Computed values

PET-MAD-S 1.6 (machine-learned potential) run on m-hafnium oxide finished: cell volume per atom = 11.6 Å3/atom; vs lab value: volume = 11.53 Å³/atom (diffraction)
HSE06@PBE run on BiGe2SbS5, isolated sheet finished: calculated band-gap energy = 1.08 eV
PET-OMat-S (machine-learned potential) run on orthorhombic FePt2Ni9 (space group Cmmm) finished: formation energy from the elements = -0.07 eV/atom
GGA-PBEsol run on cubic CuO (cupric oxide) (space group Fm-3m), pressurized to 4 GPa (remark: without LO-TO splitting) finished: ω_max(Γ) = 394 1/cm; vs lab value: CuO (monoclinic tenorite, C2/c) at ambient pressure: highest zone-centre phonon = 633.5 cm⁻¹ (powder, in situ Raman)
GGA-PBE run on alpha-germanium telluride, -2.4% biaxial strain parallel to (10-10) finished: calculated minimum direct energy gap = 0.436 eV
GGA-PBE run on SnSi2O6 (space group C222) (remark: without LO-TO splitting) finished: ω_max(Γ) = 1145 1/cm
HSE06@PBE run on BN (space group Fm-3m) finished: calculated band-gap energy = 2.19 eV; vs lab value: BN (hexagonal, P63/mmc): band gap = 5.8 eV (298 K)
GGA-PBEsol run on rhombohedral Co3NiSi4 (space group R3), -3% biaxial strain parallel to (0001) finished: lattice parameter a = 6.029 angstrom, c lattice constant = 7.847 angstrom, crystal density = 7.015 g cm⁻³, mean nearest-neighbour (NN) spacing = 2.269 angstrom, shortest bond length from Si to its first coordination sphere = 2.255 angstrom, maximum first-shell bond length around silicon = 2.779 angstrom